Computed values

We ran r2SCAN on CaLa₂Mg₃ [P4/mmm, no. 123] and found that its atomic volume is 31.6 A^3/atom. When Ge₉SiSn₂ [P3m1, no. 156] is calculated with PBEsol, the atomic volume is 24.5 A^3/atom. When CoNiP [P4/nmm, no. 129] is calculated with PBEsol, the atomic volume is 10.8 A^3/atom. Experiment gives SSc (Fm-3m) a volume of 17.23 Å³/atom (diffraction). We ran MACE-MPA-0 (machine-learned potential) on SSc [P6̄m2, no. 187] and found that its atomic volume is 18.1 A^3/atom. When Ag₂As₂MgZn [P4̄m2, no. 115] is calculated with r2SCAN, the atomic volume is 20.1 A^3/atom. When C₆Si₅Ti [P3m1, no. 156] is calculated with MS-B86bl, the atomic volume is 10.9 A^3/atom. When PdPt [P6₃/mmc, no. 194] is calculated with HSE06, the atomic volume is 15.0 A^3/atom. We ran PBEsol on La2Co3AgSi4 [C222] and found that its atomic volume is 16.5 A^3/atom. We ran rev-vdW-DF2 on As₃B₄N [P4̄3m, no. 215] and found that its atomic volume is 11.7 A^3/atom. When Al5Sb3As2 [Cm] is calculated with BEEF-vdW, the atomic volume is 27.6 A^3/atom. When Ir3Au [R-3m] is calculated with LDA, the atomic volume is 14.5 A^3/atom. We ran PET-OMat-S (machine-learned potential) on MnAl2 [P4/mmm] and found that its atomic volume is 16.0 A^3/atom. When Ba₂ClInO₃ [P4/nmm, no. 129] is calculated with MACE-MPA-0 (machine-learned potential), the atomic volume is 20.4 A^3/atom. When Cl₂Rb [I4/mmm, no. 139] is calculated with HSE06, the atomic volume is 38.7 A^3/atom. We ran TM on Al₂N₄SnZn [I4̄, no. 82] and found that its atomic volume is 11.8 A^3/atom. We ran HSE06 on NbRbSe₄Tl₂ [I4̄2m, no. 121] (pressurized to 1 GPa) and found that its atomic volume is 32.0 A^3/atom.